DFT results

HSE06@PBE predicts that WO2 (P63/mmc) has a theoretical minimum direct band gap of 2.287 eV.

DFT (PBEsol) predicts that ordered CdSe0.5Te0.5 (R3m) (+3% biaxial strain parallel to (0001), zero out-of-plane strain) (remark: without LO-TO splitting) has a top zone-centre optical mode of 163 cm⁻¹.

MACE-MPA-0 (machine-learned potential) predicts that Ta4C (Pm-3m) has a VRH shear modulus G of 50.74 GPa, a Hill-averaged Young's modulus of 142.9 GPa, an elastic tensor component C11 of 324.9 GPa, an elastic tensor component C12 of 224.5 GPa and an elastic tensor component C44 of 51.11 GPa.

DFT (PBEsol) gives InBAlN3 (P3m1) an orientationally averaged effective hole mass (harmonic average) of 0.441 m_0.

BLYP gives C16 NiZr2 (I4/mcm) a DOS within ~0.2 eV of E_F of 1.046 states/eV per atom.

As measured, unstrained Te (P3121) has a volume of 34.00 Å³/atom (diffraction). r2SCAN+rVV10 gives trigonal tellurium (P3221) (+1.2% [0001] uniaxial strain) a mean atomic volume of 34.2 Å3/atom.

PW91 gives HfSnTe2Se2 (C2) (remark: doubtful) an orientationally averaged effective hole mass (harmonic average) of 0.705 m_0.

PBE+D3(BJ) predicts that phenacite-type germanium nitride (starting from the P63 structure) has a mean atomic volume of 12.6 Å3/atom.

rev-vdW-DF2 predicts that ordered Ta0.5Nb0.5Re (P2/m) (remark: doubtful: it includes the strain energy of another functional's geometry) has an E_f of -0.17 eV/atom.

DFT (PBE) gives La2CuZrS6 (Fm-3m) (remark: doubtful: it includes the strain energy of another functional's geometry) an E_f of -1.27 eV/atom.

DFT (PBE) predicts that Sr3HfTi2O9 (strontium hafnium titanium oxide) (P4/mmm) (+2% (001) biaxial strain) has an energy relative to the unstrained structure of 10.65 meV per atom and an average in-plane stress (tensile positive) of 6.463 GPa.

DFT (PBE) predicts that PbZnSe2 (lead zinc selenide) (P3m1) (remark: without LO-TO splitting) has a top zone-centre optical mode of 191 cm⁻¹.

GFN1-xTB (tight binding) predicts that ordered InP0.4As0.4Sb0.2 (I-4m2) has a mean atomic volume of 28.6 Å3/atom.

rVV10 gives HfPtSe4 (P2/m) (remark: doubtful: the gap is so narrow that the bands may be crossed or inverted) a theoretical band gap of 0.12 eV.

DFT (PBEsol) gives KYHf2O6 (potassium yttrium hafnium oxide) (Amm2) (with the lattice vectors of KLaHf2O6) (remark: doubtful) a m_e* of 1.05 m_0.

DFT (PBEsol) gives TaNb2V3N6 (tantalum niobium vanadium nitride) (Pm) (-1% [010] uniaxial strain) a distance from Nb to its farthest first-shell neighbor of 2.229 Å and an average transverse strain of 0.226 %.

DFT (PBEsol) gives YScAlN3 (Imm2) (remark: doubtful) a direction-averaged optical dielectric constant of 9.573 and a long-wavelength refractive index n_∞ averaged over polarisation directions of 3.094.

revTPSS gives ordered Cd2MnS1.5Se1.5 (P3m1) (remark: doubtful: it includes the strain energy of another functional's geometry) an E_f of -0.52 eV/atom.

DFT (PBE) gives L12 In3Y (remark: doubtful) an avg. Fermi velocity v_F of 6.595 10⁵ m/s.

DFT (PBEsol) predicts that SiGe2N4 (P21/m) has a mean atomic volume of 11.9 Å3/atom.

r2SCAN meta-GGA predicts that ordered Hf0.5Ti0.5N (C2/m) (+1.6% (001) biaxial strain) has a distance from Ti to its farthest first-shell neighbor of 2.269 Å and a relative change in the (001) interplanar spacing of -1.002 %.

PET-OMat-S (machine-learned potential) gives the Pd-Al compound Pd5Al3 (Pbam) (-1.5% (010) biaxial strain) an energy relative to the unstrained structure of 5.083 meV per atom and an average in-plane stress (tensile positive) of -3.707 GPa.

GW (G0W0@LDA) gives orthorhombic perovskite potassium niobate a theoretical minimum direct band gap of 4.648 eV.

DFT (PBE) gives Cs2TlNiF6 (cesium thallium nickel fluoride) (Fm-3m) a mean atomic volume of 18.9 Å3/atom.

PET-MAD-S 1.6 (machine-learned potential) predicts that Ti2WC2Si (P63mc) has a lowest zone-centre optic mode frequency (negative when imaginary) of 65.63 cm⁻¹.

SevenNet-l3i5+D3(BJ) (machine-learned potential) gives Cd3Mg3S4Se2 (Cm) (+1.12% shear deformation between [010] and [001]) an energy relative to the unstrained structure of 0.250 meV per atom and a τ of 0.364 GPa.

DFT (PBE) gives Sc2BN3 (C2/m) a DOS within ~0.4 eV of E_F of 0.075 states/eV per atom.

When TiO2 (anatase, I41/amd) is measured, the smallest direct gap is 3.5 eV. HSE03 gives TiO2 (titanium dioxide) (P42/nmc) a theoretical minimum direct band gap of 3.790 eV.

Experimentally, unstrained SnO (P4/nmm) has a volume of 17.46 Å³/atom (diffraction). PBE+D3(BJ) gives α-tin monoxide (+1% (001) biaxial strain) a mean atomic volume of 17.7 Å3/atom.

DFT (PBE) gives PbSi (lead silicide) (I-4m2) (with the lattice vectors of PbGa) a mean distance to the closest neighbouring atom of 2.985 Å and a ⟨d⟩ from the Si site to its 6 NNs of 3.068 Å.

optB88-vdW predicts that InGa5NSb5 (Pmm2) (remark: doubtful: it includes the strain energy of another functional's geometry) has an E_f of 0.05 eV/atom.

As measured, BP (F-43m) has a volume of 11.77 Å³/atom (diffraction). GFN1-xTB (tight binding) gives BP (P63/mmc) a mean atomic volume of 15.8 Å3/atom.